Simulation summary

Compound & Space group & System & Method & Remark & Calculated least direct gap [eV] & measured \\
\hline
Zn₂MoO₇Se & P2₁, #4 & r2SCAN-optimized structure & G₀W₀@PBE & - & 6.06 & - \\
chalcopyrite zinc germanium diarsenide & I4̄2d, #122 & r2SCAN-optimized structure & QSGW with the vertex & - & 1.17 & band gap 1.15 eV (chalcopyrite, 300 K) \\
SnCs₂P₂Se₆ & P2₁/c, #14 & geometry from r2SCAN plus rVV10 nonlocal correlation & CAM-B3LYP & - & 5.41 & band gap 2.06 eV (monoclinic) \\
LiGaSe2 & Pna21 & - & B3LYP & - & 3.25 & band gap 3.3 eV (powder, diffuse reflectance) \\
dineodymium tritelluride & Pnma, #62 & geometry from r2SCAN plus rVV10 nonlocal correlation & G₀W₀@HSE06 & 4f levels left out & 0.77 & Nd2Te3 (Th3P4 type, I-43d): band gap 0.6 eV \\
lorandite (TlAsS₂) & - & - & PBE0 & - & 3.18 & band gap 2.25 eV (lorandite, single crystal, polarized optical spectroscopy) \\
zinc monoarsenide & Pbca, #61 & r2SCAN-optimized structure & HISS & - & 1.68 & - \\
aluminate sodalite WAl₆Ca₄O₁₆ & I4̄3m, #217 & - & rev-vdW-DF2 & - & 3.87 & - \\
GdNO₅H₂ & P2₁, #4 & - & revPBE+D3 & - & 3.35 & - \\
hexagonal perovskite Ta₄Ba₅O₁₅ & - & r2SCAN-optimized structure & DD-r2SCANH with spin-orbit coupling & - & 5.32 & - \\
tetragonal BiOI & P4/nmm & - & r2SCAN+D4 & - & 2.21 & smallest direct gap 1.94 eV (298 K, optical absorption) \\
Re₄Si₇ & Cm, #8 & - & r2SCANh & - & 0.60 & ReSi1.75 (alloy, triclinic, P1): smallest direct gap 0.36 eV (298 K, optical measurements) \\
diberyllium carbide & Fm3̄m, #225 & - & hybrid DFT (HSE06) & - & 5.14 & - \\
dicesium carbonate & P2₁/c, #14 & - & hybrid DFT (HSE06) & - & 4.74 & - \\
HgSb₄S₈ & C2/c, #15 & - & hybrid DFT (HSE06) & - & 2.49 & - \\
CdCl2-type nickel dichloride & R3̄m, #166 & - & HSEsol & - & 4.16 & band gap 4.7 eV \\
orthorhombic germanium(II) selenide & - & - & HSEsol & - & 1.28 & smallest direct gap 1.15 eV (single crystal, room-temperature absorption) \\
tetragonal CsAuBr3 perovskite & I4/mmm & - & HSEsol & - & 1.24 & band gap 1.6 eV (optical measurement) \\
chalcopyrite FeAgSe₂ & - & - & HSEsol & - & 1.72 & - \\
InKS₂ & C2/c, #15 & geometry from r2SCAN plus rVV10 nonlocal correlation & G₀W₀@HSE06 & - & 4.11 & - \\
cadmium(II) telluride & - & geometry from r2SCAN plus rVV10 nonlocal correlation & G₀W₀@r2SCAN & - & 1.80 & band gap 1.44 eV (298 K) \\
Hg₃Cs₂I₈ & Cm, #8 & - & hybrid DFT (HSE06) & it relaxed far from the starting structure & 2.83 & - \\
KPb2Cl5 & P21/c & on the r2SCAN+rVV10 structure & r2SCANh & it relaxed far from the starting structure & 4.80 & band gap 4.79 eV (monoclinic) \\
chalcopyrite cadmium germanium diarsenide & I4̄2d, #122 & geometry from r2SCAN plus rVV10 nonlocal correlation & G₀W₀@HSE06 & - & 0.62 & band gap 0.57 eV \\